Q: What does DFT (r2SCAN) give for the (11-20) facet of GaAl2N2P (P3m1, No. 156) (5.0 Å film)?
A: The CBM depth below vacuum is 4.0 eV.

Task: estimate the DFT (PBEsol) result for the (010) surface of La3ScO6 (Amm2) (14.0 Å film).
Answer: CBM depth below vacuum 1.8 eV

Q: What does hybrid DFT (HSE06) give for the (010) facet of AgCuSnTe3 (P2_1/m, No. 11) (6.4 Å film) (remark: doubtful: this k-mesh is coarse for a metal)?
A: The CBM depth below vacuum is 4.8 eV.

Task: estimate the hybrid DFT (HSE06) result for the (11-20) facet of ordered MgSe0.5Te0.5 (R-3m, No. 166) (8.0 Å film).
Answer: CBM depth below vacuum 3.5 eV

Task: estimate the r²SCAN+rVV10 result for a sheet of InNbO3 (R-3) (1 layer).
Answer: CBM depth below vacuum 3.3 eV

Q: What does DFT (LDA) give for Hg substituting for Tl in a sheet of CaTlI3 (1 in 6) (remark: doubtful)?
A: The CBM depth below vacuum is 4.8 eV.

Task: estimate the HSE12 result for a nanosheet of magnesium telluride (R-3m, No. 166) (1 layer).
Answer: CBM depth below vacuum 2.7 eV

Q: What does r²SCAN+rVV10 give for the (11-20) surface of ZnHfN2 (P3m1) (6.5 Å film)?
A: The CBM depth below vacuum is 2.2 eV.

Task: estimate the vdW-DF3-opt1 result for the (001) facet of InSeO3F (P-1, No. 2) (13.1 Å film).
Answer: CBM depth below vacuum 4.2 eV

Task: estimate the vdW-DF3-opt1 result for the (100) facet of ordered Si0.5Sn0.5 (C2, No. 5) (8.5 Å film, hydrogen-capped).
Answer: CBM depth below vacuum 3.5 eV

Task: estimate the r²SCAN+D3(BJ) result for a nanosheet of β-arsenic telluride (R-3m, No. 166) (3 layers).
Answer: CBM depth below vacuum 4.4 eV

Q: What does hybrid DFT (HSE06) give for the (010) facet of Zr2N2O (C2/m, No. 12) (4.3 Å film)?
A: The CBM depth below vacuum is 1.9 eV.

Q: What does BEEF-vdW give for the (110) facet of MgAgCl3 (P2_1/m, No. 11) (13.1 Å film)?
A: The CBM depth below vacuum is 4.2 eV.

Q: What does DFT (PBEsol) give for the (110) facet of zinc peroxide (Pa-3, No. 205) (6.9 Å film)?
A: The CBM depth below vacuum is 4.2 eV.

Task: estimate the HISS result for the (11-20) facet of MgPbSSe (P-6m2, No. 187) (10.0 Å film).
Answer: CBM depth below vacuum 3.9 eV

Q: What does DFT (r2SCAN) give for a sheet of NiC4N2H8O4 (C2/m) (1 layer)?
A: The CBM depth below vacuum is 2.7 eV.

Task: estimate the DFT (r2SCAN) result for the (11-20) facet of MgCd3SeTe3 (P3m1, No. 156) (4.5 Å film).
Answer: CBM depth below vacuum 3.2 eV

Task: estimate the DFT (r2SCAN) result for the (100) surface of Na3CrO4 (I-42m) (5.0 Å film).
Answer: CBM depth below vacuum 2.1 eV

Task: estimate the hybrid DFT (HSE06) result for the (10-11) facet of CdCo2F6 (P-31m, No. 162) (13.2 Å film).
Answer: CBM depth below vacuum 3.8 eV

Q: What does SCAN+rVV10 give for a nanosheet of WMoS2Te2 (P2/m, No. 10) (3 layers) (remark: doubtful)?
A: The CBM depth below vacuum is 3.4 eV.

Q: What does DFT (LDA) give for the (100) facet of CsNaPo (P4/nmm, No. 129) (10.7 Å film)?
A: The CBM depth below vacuum is 1.9 eV.

Task: estimate the DFT (PBEsol) result for the (100) facet of InAl4PSb4 (I-4, No. 82) (19.2 Å film).
Answer: CBM depth below vacuum 4.3 eV

Q: What does hybrid DFT (HSE06) give for the (100) surface of CsBi2F7 (Cmmm) (7.3 Å film)?
A: The CBM depth below vacuum is 2.2 eV.

Q: What does MS1 give for a nanosheet of molybdenum ditelluride (P6_3mc, No. 186) (2 layers)?
A: The CBM depth below vacuum is 3.9 eV.
Experiment gives MoTe2 (P63/mmc) an electron affinity of 4.14 eV (film, 5.6 nm, UPS valence edge combined with the Tauc gap).

Task: estimate the DFT (LDA) result for the (100) surface of In6P5As (C2) (6.3 Å film).
Answer: CBM depth below vacuum 4.8 eV

Q: What does DFT (r2SCAN) give for the (010) surface of InGa4AlSb6 (Cm) (6.5 Å film)?
A: The CBM depth below vacuum is 4.4 eV.

Task: estimate the DFT (LDA) result for the (001) facet of indium oxide (C2/m, No. 12) (19.8 Å film).
Answer: CBM depth below vacuum 6.1 eV
In the lab, In2O3 (Ia-3) shows an electron affinity of 4.5 eV.

Task: estimate the DFT (PBEsol) result for the (10-10) facet of CaPb2Te3 (P-3m1, No. 164) (11.8 Å film).
Answer: CBM depth below vacuum 4.0 eV

Task: estimate the DFT (PBEsol) result for the (10-11) surface of MgBe2N2 (P-3m1) (9.1 Å film).
Answer: CBM depth below vacuum 1.3 eV

Task: estimate the HISS result for the (010) surface of Cd2Hg2STe3 (Cm) (4.5 Å film).
Answer: CBM depth below vacuum 3.5 eV

Task: estimate the DFT (PBEsol) result for the (100) facet of In2Al3P2As3 (C2, No. 5) (9.1 Å film).
Answer: CBM depth below vacuum 3.9 eV

Task: estimate the HSEsol result for the (100) facet of calcium hexafluorotitanate (C2/m, No. 12) (12.3 Å film).
Answer: CBM depth below vacuum 4.1 eV